Simulation summary

DFT-HSE06 predicts that In<sub>4</sub>N<sub>3</sub>P (No. 8) has a calculated energy gap of 0.00 eV.
DFT-HSE06 gives In<sub>5</sub>N<sub>2</sub>PSbAs (No. 8) a calculated energy gap of 0.00 eV.
DD-RSH-CAM+SOC predicts that Li2InI3 (P-4m2) (at 4 GPa) has a calculated energy gap of 2.91 eV.
DFT-HSE06 predicts that NaLi<sub>2</sub>AgSr<sub>2</sub>S<sub>4</sub> (No. 8) has a calculated energy gap of 3.35 eV.
DFT-HSE06 predicts that ZrWGe (P-62m) (on the lattice of TiWGe) has a calculated energy gap of 0.00 eV.
BLYP predicts that SbB<sub>3</sub>N<sub>4</sub> (No. 115) has a calculated energy gap of 0.00 eV.
Experiment gives Ni3Si (Pm-3m) a band gap of 0 eV (metallic, no gap). r²SCAN-L gives trinickel silicide (No. 139) a calculated energy gap of 0.00 eV.
DFT-HSE06 gives Al<sub>3</sub>AsSb<sub>2</sub> (No. 156) (at 1 GPa) a calculated energy gap of 1.15 eV.
When unstrained YRuO3 (Pnma) is measured, the band gap is 0.07 eV (temperature dependence of resistivity). DFT-PBEsol gives perovskite YRuO<sub>3</sub> (+0.8% biaxial strain in the (010) plane) a calculated energy gap of 0.00 eV.
DD-RSH-CAM gives Sr2BiSbO6 (R-3) (at 2 GPa) a calculated energy gap of 4.18 eV.
In experiments on Mg2GeO4 (spinel, Fd-3m), the optical gap is 5.1 eV (film, spectroscopic ellipsometry). DFT-PBEsol gives Mg2GeO4 (P-3m1) a calculated energy gap of 3.43 eV.
RS-DDH predicts that RbInF2Cl2 (P4/mmm) (on the lattice of CsInF2Cl2) has a calculated energy gap of 6.64 eV.
In the lab, BaS2 (C2/c) shows a band gap of 2.72 eV (nanostructure, diffuse reflectance). DFT-HSE06 predicts that barium disulfide (No. 71) (+1.2% biaxial strain in the (010) plane) has a calculated energy gap of 2.09 eV.
DFT-HSE06 gives the beryllium cadmium selenide BeCd<sub>2</sub>Se<sub>3</sub> (No. 156) a calculated energy gap of 1.88 eV.
rSCAN gives Rb4IBr3F4 (Amm2) a calculated energy gap of 2.33 eV.
HISS+SOC predicts that nickel diselenide (No. 164) (+1.2% biaxial strain in the (0001) plane) has a calculated energy gap of 0.00 eV.